compound, symmetry, expt., functional, calculated energy band gap [eV]
Zn2Be3Si5N10, Pna21, -, DFT-HSE06, 6.27
AgAlP2S6, P-31c, -, HSE06+D3, 2.99
CuAgBaSiTe4, I-4, -, DFT-HSE06, 1.08
CrMo2Si2B6P12, C2, -, DFT-HSE06, 0.35
C2H4B7N7, Pm, -, DFT-HSE06, 5.62
WZrO4, R-3m, -, r2SCAN+U, 2.81
V2Ir2Ge7Si2, Imm2, -, DFT-HSE06, 0.72
HfAlBO5, C2/c, -, DFT-HSE06, 5.77
KHg2F5, P21/c, -, DFT-HSE06, 3.30
In2GaAl2O6N, P63mc, -, DFT-r2SCAN, 2.18
W3Y2O12, I4_1/a, -, DFT-r2SCAN, 4.06
FeMnPb6TlSi6O21, R-3, -, DFT-HSE06, 2.93
Sc3As2Te, P63/mmc, -, DFT-r2SCAN, 0.00
Rb3Li4Mg4H5F10, Cmmm, -, DFT-HSE06, 7.16
AlCuS2, Pmc2_1, "AlCuS2 (I-42d): band gap 3.55 eV (as the free exciton's energy, at 10 or 77 K, by photoluminescence, on a single crystal)", an optimally tuned hybrid with spin-orbit coupling, 3.32
MgGe(BO3)2, R-3, -, DFT-HSE06, 6.60